Simulation summary

## Ag4S2SeTe3Ti2 (P1)
PET-OMat-S (machine-learned potential) results
B0: 39 GPa

## NbRuTi2 (P4/mmm)
TM results
formation energy per atom: -0.36 eV atom⁻¹

## Ag3Ga2Sr (P6/mmm)
GGA-PBEsol results
bulk resistivity at room temperature: 25.0 μΩ·cm

## Ta2GeP (Pc)
GGA-PBEsol results
DOS within ~0.4 eV of EF: 0.568 states/eV per atom
Hill shear modulus: 95.97 GPa
Hill-averaged Young's modulus: 247.2 GPa
highest phonon frequency at q = 0 for the cell used in the calculation: 377.0 cm-1
Poisson's ratio from the Hill-averaged bulk and shear moduli: 0.288
longitudinal sound velocity vl (polycrystalline): 5.225 km/s

## Bi2O8SbV (I-4), at p = 5 GPa
mBEEF results
calculated band-gap energy: 2.53 eV

## Ba3CaS4 (Cmmm)
GGA-PBEsol results
one-third of the trace of the high-frequency dielectric tensor: 5.106
static refractive index n(0) averaged over directions: 2.260

## AlAs3Ga2InSb (Cm)
MS2 results
remark: doubtful: it includes the strain energy of another functional's geometry
formation energy per atom: -0.30 eV atom⁻¹

## KS3Sn (P-1)
r²SCAN results
electron effective mass: 0.71 m0

## CrMn2Ni (P4/mmm), [100] axis strained uniaxially by +1.5%
PBEsol+DMFT results
maximum dynamically screened moment of a d shell in the paramagnetic state: 3.444 Bohr magnetons
maximum instantaneous local moment of a d shell: 3.627 Bohr magnetons

## Ba3BrCl5 (Amm2)
LDA results
calculated minimum direct band gap: 4.200 eV

## LaRu2Sb2 (I4/mmm)
r²SCAN results
formation energy per atom: -0.60 eV atom⁻¹

## BaZrO3 (P63/mmc)
r²SCAN results
remark: without LO-TO splitting
maximum zone-center phonon frequency (no LO-TO splitting): 827 cm-1
experiment: BaZrO3 (cubic perovskite, Pm-3m): highest zone-centre phonon 516 cm⁻¹ (single crystal, infrared reflectivity with Kramers-Kronig analysis)

## GeSe2Sn (P4/mmm)
r²SCAN results
remark: without LO-TO splitting
maximum zone-center phonon frequency (no LO-TO splitting): 108 cm-1

## AgC2N3 (Pnma)
GGA-PBEsol results
wavenumber of the lowest-lying optical phonon at the Brillouin zone centre (negative if imaginary): -35.45 cm-1
one-third of the trace of the high-frequency dielectric tensor: 3.676
static refractive index n(0) averaged over directions: 1.917

## Hg2SbPO4I2 (Pm)
HSE06+D3 results
mean nearest-neighbour (NN) distance of antimony for a coordination number of 4: 2.087 angstrom
mean nearest-neighbour (NN) distance of phosphorus for a coordination number of 4: 1.859 angstrom

## Bi2HfO6Sr (R3)
r²SCAN results
formation energy per atom: -2.37 eV atom⁻¹

## wurtzite TeZn, under biaxial strain of +1.2% in the (10-10) plane
rev-vdW-DF2 results
strain energy per atom: 1.979 meV atom⁻¹
avg. in-plane stress (+ = tension): 0.972 GPa

## BiSSb3Te5 (Pm)
HSE06+D3(BJ) results
volume per atom: 29.5 Å^3/atom

## Al2In2P3Sb (R3m), under biaxial strain of +2% in the (11-20) plane
HSE results
calculated band-gap energy: 0.82 eV

## Sr4BaS5 (I4/mmm)
rSCAN results
remark: doubtful: it includes the strain energy of another functional's geometry
formation energy per atom: -2.43 eV atom⁻¹

## Sn2GeSi (C2), -1.2% uniaxial strain along [100]
HSE results
calculated minimum direct band gap: 0.625 eV
strain energy per atom: 1.310 meV atom⁻¹
axial stress under uniaxial loading (tensile positive): -1.275 GPa

## TiMo2Sn (Ama2)
HSE results
DOS within ~0.2 eV of EF: 0.288 states/eV per atom

## Cl6Rb2Se (Fm-3m)
HSE results
calculated band-gap energy: 3.41 eV

## In3Ir2Pd (P4/mmm)
HSE results
DOS within ~0.4 eV of EF: 0.203 states/eV per atom

## F6GaV (R-3)
HSE12s results
wavenumber of the lowest-lying optical phonon at the Brillouin zone centre (negative if imaginary): 94.19 cm-1

## 3R-CuO2Sc, [1-100] axis strained uniaxially by -2.4%
GGA-PBEsol results
calculated minimum direct band gap: 2.157 eV
experiment: unstrained CuO2Sc (3-layer polytype, R-3m): optical gap 3.88 eV (powder, UV-vis absorption spectra)

## CoITe (Pmmn)
rVV10 results
volume per atom: 27.0 Å^3/atom

## CdMn2O4Zn (I-42m)
r²SCAN results
remark: not the ground state
C13: 117.7 GPa
C33: 131.2 GPa
C44: 37.14 GPa
largest local magnetic moment (spin contribution): 4.191 Bohr magnetons
Poisson's ratio from the Hill-averaged bulk and shear moduli: 0.414
longitudinal sound velocity vl (polycrystalline): 5.397 km/s

## Au2CaGa2Sr (P-3m1)
HSE results
wavenumber of the lowest-lying optical phonon at the Brillouin zone centre (negative if imaginary): 58.21 cm-1

## BaGeNi (P4/nmm)
HSE results
DOS within ~0.2 eV of EF: 0.574 states/eV per atom

## Br2S2Zr (C2/m)
r2SCAN+D3(BJ)-ATM results
mh* (harmonic average over directions): 2.625 m0

## BiEr2S2 (I4/mmm)
GGA-PBEsol results
formation energy per atom: -1.23 eV atom⁻¹